Cd1 Se1 Sn1 Te1(11-20) slab in R3m, 6.4 Å film | r2SCAN meta-GGA | electron affinity χ: 3.42 eV
Ni2 Sb1 Te2 in P63/mmc | DFT-LDA | computed band-gap energy: 0.00 eV
Al1 As1 Ga2 In3 N5 in P3m1 | DFT (PBEsol) | average volume per atom: 15.0 Å^3/atom
Ge1 Hf2 O6 Sn1, sheet | r2SCAN meta-GGA (remark: doubtful) | electron affinity χ: 2.66 eV
Zr2NbN3 in P-3m1, S substituting for N (next to 6 Zr), 1 in 12 | DFT (PBE) | a: 3.252 angstrom | length of lattice vector c: 7.937 angstrom | average distance from the dopant site to its 6 nearest neighbors: 2.499 angstrom | change in cell volume per atom: 4.004 %
anti-Ruddlesden-Popper Sr4Sb2O in I4/mmm | DFT (PBEsol) (remark: without LO-TO splitting) | highest Γ-point phonon frequency: 298 1/cm
HfTi4N5 in R-3m, C substituting for N (site 3 of 3), 6.67% C | r2SCAN meta-GGA | density of states N(E) averaged over approximately EF ± 0.4 eV: 0.385 states/eV per atom
C2 Ca1 Cd1 O6 in P21/c | DFT (PBE) | average volume per atom: 12.7 Å^3/atom
OsFe3B4 in Pm | MS2 | density of states N(E) averaged over approximately EF ± 0.4 eV: 0.564 states/eV per atom | spin polarisation near the Fermi level: -42.90 % | largest on-site spin moment: 2.090 μ_B
Cs5 Sb3 Sr2 in I4/mmm | AM05 | enthalpy of formation: -0.72 eV atom⁻¹
1T-PtSe2 in P-3m1 | PBE+D3(BJ) | average volume per atom: 19.8 Å^3/atom; vs measured: volume 20.18 Å³/atom (diffraction)
ordered Hf0.75Zr0.25N in P4/mmm, boron dopant on a nitrogen site (BN) (next to 2 Hf and 4 Zr), 1 in 16 | TPSS | density of states N(E) averaged over approximately EF ± 0.4 eV: 0.287 states/eV per atom
FeOCl in Pmmn, sheet, 1 layer | r2SCAN meta-GGA (remark: not the ground state) | largest on-site spin moment: 3.816 μ_B
4H-SnSe2 in P63mc, sheet, 2 layers | HSE06 hybrid DFT | computed lowest direct bandgap: 1.544 eV; vs measured: bulk SnSe2 (CdI2 type (C6), P-3m1): smallest direct gap 1.62 eV (direct transition, optical absorption)
O3 Y2(0001) slab in R-3c, 10.0 Å film | DFT (PBE) | valence band maximum below the vacuum level: 3.54 eV
C1 Re2 in P63/mmc, silver dopant on a rhenium site (AgRe), 25% Ag | r2SCAN meta-GGA (remark: doubtful) | change in cell volume per atom: 5.604 %
C2 Hf1 Ta1 in Cm | r2SCAN meta-GGA | density of states N(E) averaged over approximately EF ± 0.4 eV: 0.241 states/eV per atom
In2CS in P3m1 | DFT (PBEsol) | softest optical mode frequency at q = 0 (negative if unstable): 64.97 1/cm
ordered Si0.5Ge0.5 in P3m1, phosphorus dopant on a silicon site (PSi) (site 4 of 4), 1 in 16 | DFT (PBEsol) (remark: doubtful) | net magnetic moment of the simulation cell (spin only): 0.494 μ_B | largest on-site spin moment: 0.020 μ_B
In5P2Sb3 in Imm2, (100) surface, 4.4 Å film | r2SCAN meta-GGA | mean distance to the closest neighbouring atom: 2.592 angstrom | distance between the top and bottom atomic planes of the slab: 3.642 angstrom | minimum distance between any two atoms: 2.491 angstrom
diamond-cubic Ge in Fd-3m | SCAN | computed lowest direct bandgap: 0.146 eV
Ge1 Hf1 O6 Zn2 in R3, niobium dopant on a germanium site (NbGe), 1 in 4 | DFT (PBE) | net magnetic moment of the simulation cell (spin only): 0.926 μ_B | largest on-site spin moment: 0.398 μ_B
Fe1 S1(001) slab in Pnma, 11.1 Å film | r2SCAN meta-GGA (remark: doubtful) | work function Φ: 5.30 eV
ordered K0.8Na0.2Cl in R-3m, selenium dopant on a chlorine site (SeCl) (site 2 of 3), 1 in 15 | DFT (PBE) | net magnetic moment of the simulation cell (spin only): 1 μ_B | largest on-site spin moment: 0.497 μ_B
Hf4C3N in R-3m, (11-20) surface, 4.9 Å film | DFT (PBEsol) | work function Φ: 3.66 eV
O1 Sn1 in Pmn21, sheet, 3 layers | LAK | valence band maximum below the vacuum level: 5.22 eV; vs measured: O1 Sn1 (P4/nmm): ionisation energy 4.65 eV (film, p-type, measured in air, photoelectron spectroscopy in air)
TiC in P63/mmc, N substituting for C, 1 in 16 | optB88-vdW | density of states N(E) averaged over approximately EF ± 0.4 eV: 0.178 states/eV per atom
corundum-type In2O3(0001) slab, 7.3 Å film | DFT (PBE) (remark: doubtful: it includes the strain energy of another functional's geometry) | specific surface energy: 1.08 J/m²
Ni3 Sn1(100) slab in Pmmn, 8.4 Å film | DFT-LDA (remark: doubtful: it includes the strain energy of another functional's geometry) | specific surface energy: 2.05 J/m²
Co1 Hf1 Ni1 Si2(010) slab in C2/m, 7.4 Å film | r2SCAN meta-GGA | mean distance to the closest neighbouring atom: 2.314 angstrom | distance between the top and bottom atomic planes of the slab: 5.951 angstrom | minimum distance between any two atoms: 2.173 angstrom
shandite Co3Sn2S2, bromine dopant on a sulfur site (BrS), 1 in 8 | DFT (PBEsol) | net magnetic moment of the simulation cell (spin only): 5 μ_B | largest on-site spin moment: 0.558 μ_B
Li1 Na1 Nb1 O6 Ta1 in R3, neutral lithium-on-sodium antisite defect (LiNa), 40-atom cell | DFT (PBEsol) | mean outward relaxation of the nearest neighbours around the defect: -0.079 angstrom | maximum host-atom displacement: 0.134 angstrom